First-principles data

compound; symmetry; system; theory; remark; result; observed
Ti₂Rh; I4/mmm; In on the Rh site, with 5.56% indium; HSEsol; -; density of states within about 0.4 eV of the Fermi level 0.361 states/eV per atom; -
Zr2In9; P-3; neutral In vacancy (10-fold site), 33-atom cell; LDA; -; density of states within about 0.4 eV of the Fermi level 0.433 states/eV per atom; -
CaCu₃Ir₄O₁₂; Im3̄; -; PBEsol+U; -; density of states within about 0.4 eV of the Fermi level 0.730 states/eV per atom; -
hexagonal NbB₂; -; Ru on the Nb site, with 25% ruthenium; vdW-DF-cx; -; density of states within about 0.4 eV of the Fermi level 0.325 states/eV per atom; -
tetragonal ZnV₂O₄; -; -; HSE06; not the ground state; "density of states within about 0.4 eV of the Fermi level 0.005 states/eV per atom; largest spin moment on one atom 1.660 μB"; ordered moment = 0.65 μB (for V, 1.8 K, neutron powder diffraction)
VCoPtPd; I-4m2; Rh substituting for Co, 1 in 8; PBEsol; doubtful; "density of states within about 0.4 eV of the Fermi level 1.037 states/eV per atom; spin polarisation near the Fermi level -33.98 %; net spin moment of the cell 4.083 μB; largest spin moment on one atom 1.131 μB"; -
TiTaMo2Al8; Imm2; -; r2SCAN; -; density of states within about 0.4 eV of the Fermi level 0.564 states/eV per atom; -
LaRh₂CoGa₄; R3̄m; neutral antisite Ga on the La sublattice, 32-atom supercell; PBEsol; -; density of states within about 0.4 eV of the Fermi level 0.540 states/eV per atom; -
PdAu₃Cu₃Sn₅; Cm; neutral Cu vacancy (next to 1 Au, 1 Cu, 1 Pd and 5 Sn), 36-atom supercell; r2SCAN+SOC; -; density of states within about 0.4 eV of the Fermi level 0.380 states/eV per atom; -
Ti₆Ir₇Al₁₆; Fm3̄m; Zn on the Al site (13-fold site), sublattice concentration 1/16; HSE06; doubtful; density of states within about 0.4 eV of the Fermi level 0.462 states/eV per atom; -
FeIr7; I4/mmm; Cu substituting for Fe, 1 in 4; HSEsol; -; "density of states within about 0.4 eV of the Fermi level 0.579 states/eV per atom; spin polarisation near the Fermi level -4.02 %; net spin moment of the cell 4.83 μB; largest spin moment on one atom 3.715 μB"; -
AgCu₃Al₂; P3m1; neutral Ag vacancy, 54-atom supercell; r2SCAN+SOC; -; density of states within about 0.4 eV of the Fermi level 0.286 states/eV per atom; -
CaY₃Ni₈; Cm; Fe on the Ni site (site 3 of 4), sublattice concentration 1/24; r2SCAN+rVV10; -; "density of states within about 0.4 eV of the Fermi level 0.708 states/eV per atom; spin polarisation near the Fermi level -15.31 %; net spin moment of the cell 3.907 μB; largest spin moment on one atom 2.877 μB"; -
Ti5Se3S; Cm; -; r2SCAN; -; "density of states within about 0.4 eV of the Fermi level 0.731 states/eV per atom; energy of mixing from Ti5Se4 and Ti5S4 in the I4/m structure 1.987 meV/atom"; -
Mg2Pd3Si; R-3m; Ge substituting for Si, 1 in 4; HSE06; -; density of states within about 0.4 eV of the Fermi level 0.192 states/eV per atom; -
WAs₂; C2/m; Pt on the W site, with 5% platinum; rev-vdW-DF2; -; density of states within about 0.4 eV of the Fermi level 0.410 states/eV per atom; -
CrP; P6̄m2; S on the P site, with 5.56% sulfur; vdW-DF-cx; -; density of states within about 0.4 eV of the Fermi level 0.583 states/eV per atom; -
Ba₂AuGa₃Ge₄; P4̄m2; -; PBEsol; -; density of states within about 0.4 eV of the Fermi level 0.329 states/eV per atom; -
Sc4Se3S; Cmmm; P substituting for Se (site 2 of 2), 1 in 12; r2SCAN; -; density of states within about 0.4 eV of the Fermi level 0.502 states/eV per atom; -
AlNbCN; P3m1; neutral Nb vacancy (next to 4 C), 36-atom cell; r2SCAN; -; density of states within about 0.4 eV of the Fermi level 0.317 states/eV per atom; -
TiWRu₃Co₃; P4mm; neutral antisite Ti on the Co sublattice (next to 6 Co, 2 Ru, 2 Ti and 2 W), 32-atom supercell; optPBE-vdW; -; density of states within about 0.4 eV of the Fermi level 1.083 states/eV per atom; -
Au₃Ag₇Zn; P3; -; HSEsol; doubtful; density of states within about 0.4 eV of the Fermi level 0.206 states/eV per atom; -
MnRhAsO; P4/nmm; N on the O site, sublattice concentration 1/8; PBEsol; -; "density of states within about 0.4 eV of the Fermi level 0.366 states/eV per atom; net spin moment of the cell 0.004 μB; largest spin moment on one atom 3.597 μB"; -
Ba₃ScTi₂O₉; P3̄m1; -; vdW-DF-C09; -; "density of states within about 0.4 eV of the Fermi level 0.542 states/eV per atom; largest spin moment on one atom 0.001 μB"; -
L12 PdCu₃; Pm3̄m; Sn on the Pd site, sublattice concentration 1/8; optB86b-vdW; -; density of states within about 0.4 eV of the Fermi level 0.289 states/eV per atom; -
Sr₂ZrAlO₆; Fm3̄m; neutral Zr vacancy, 40-atom supercell; r2SCAN+SOC; -; density of states within about 0.4 eV of the Fermi level 0.809 states/eV per atom; -
Mn₂FeSi; I4/mmm; -; optPBE-vdW; doubtful; "density of states within about 0.4 eV of the Fermi level 0.847 states/eV per atom; spin polarisation near the Fermi level 71.42 %; largest spin moment on one atom 2.783 μB"; -
Nb₂Te₃; P2₁/m; -; HSE06; -; density of states within about 0.4 eV of the Fermi level 0.363 states/eV per atom; -
ScHf₄N₄; I4/m; -; optPBE-vdW; -; density of states within about 0.4 eV of the Fermi level 0.352 states/eV per atom; -
Y₄AlSe₂; Cmcm; -; PBEsol; -; "density of states within about 0.4 eV of the Fermi level 0.682 states/eV per atom; shear modulus (Hill average) 29.79 GPa; Young's modulus (Hill average) 78.33 GPa; Poisson's ratio (Hill average) 0.315; longitudinal speed of sound in a polycrystal 4.679 km/s; transverse speed of sound in a polycrystal 2.432 km/s"; -
ordered Zr₃Ga₀.₅Al₀.₅; P6̄m2; neutral Zr vacancy (site 2 of 2), 24-atom supercell; HSE06; -; density of states within about 0.4 eV of the Fermi level 0.674 states/eV per atom; -
Y4Ir2Pd; C2/m; -; vdW-DF-C09; -; density of states within about 0.4 eV of the Fermi level 0.540 states/eV per atom; -